DFT results

[optB88-vdW] ReAgLiI6 [#146] (remark: doubtful: it includes the strain energy of another functional's geometry): ΔE_f = -0.66 eV per atom
[GGA-PBEsol] GaAl2In3Se4Te2, nanosheet: electron effective mass m* = 0.21 m₀
[GGA-PBE] SiGe [#187], Ga_Si center (next to 4 Si), substituted fraction x = 1/16: substitutional energy = 0.32 eV
[DFT-LDA] Sc2InN3 [#71], (010) slab, t_film = 4.5 Å: VBM depth below vacuum = 4.52 eV
[HSE03] Pb2SSe [#166]: calculated largest spacing between adjacent energy levels near the Fermi level = 0.589 eV, calculated energy gap between occupied and unoccupied states = 0.589 eV; vs measured: PbS0.5Se0.5 (alloy, Fm-3m): band gap = 0.33 eV (300 K)
[GGA-PBEsol] quartz (silica) [#152], neutral O_i center, calculated in a cell of 27 atoms: largest displacement magnitude among host-lattice atoms = 0.856 Å
[GGA-PBE] Ga2TaScSi2 [#5], (100) slab, t_film = 8.9 Å: nearest-neighbor distance averaged over all atoms = 2.568 Å, slab thickness d between the centres of the outermost atoms = 7.796 Å, shortest interatomic distance = 2.427 Å
[WC] Pd2Mn [#62], Co_Mn center, substituted fraction x = 1/8: electronic density of states near the Fermi level (within about 0.4 eV) = 0.673 states/eV per atom, DOS spin polarization near E_F = 25.30 %, total spin magnetic moment of the cell = 2.252 μB, maximum local spin moment = 3.984 μB
[r²SCAN] GeCr2SiTe6 [#146], nanosheet, 1-layer slab: maximum local spin moment = 3.001 μB
[PET-OMat-S (machine-learned potential)] Ag3CuMg2 [#166]: bulk modulus K = 71 GPa
[DFT-LDA] cubic CsO4Cl, (001) slab, t_film = 12.1 Å (remark: doubtful: it includes the strain energy of another functional's geometry): surface energy γ = 0.11 J m-2
[GGA-PBEsol] AlScN2 [#156], O_N center (next to 1 Al and 3 Sc), substituted fraction x = 1/18: unit-cell edge length a = 3.323 Å, unit-cell edge length c = 5.113 Å, mean distance between the dopant and its 4 nearest neighbours = 1.999 Å, volume change per atom = -0.067 %
[GGA-PBE] In3Al [#139] (remark: doubtful: it includes the strain energy of another functional's geometry): enthalpy of mixing ΔH_mix with respect to pure I4/mmm indium and I4/mmm aluminum = 119.3 meV/atom
[GGA-PBE] Sc6AlInN8 [Pm]: ΔE_f = -1.49 eV per atom
[MACE-MPA-0 (machine-learned potential)] ScAl3N4 [Pm-3m]: polycrystalline shear modulus in the Voigt-Reuss-Hill approximation = 150.5 GPa, E_Hill = 368.2 GPa, excess enthalpy over a mechanical mixture of Fm-3m ScN and Fm-3m AlN = 188.0 meV/atom, ν (Hill average) = 0.224, longitudinal sound velocity v_l (polycrystalline) = 10.29 km/s, polycrystalline shear wave velocity = 6.137 km/s
[PET-MAD-S 1.6 (machine-learned potential)] CuMgSe2 [#31], (100) slab, t_film = 6.0 Å: surface energy γ = 0.47 J m-2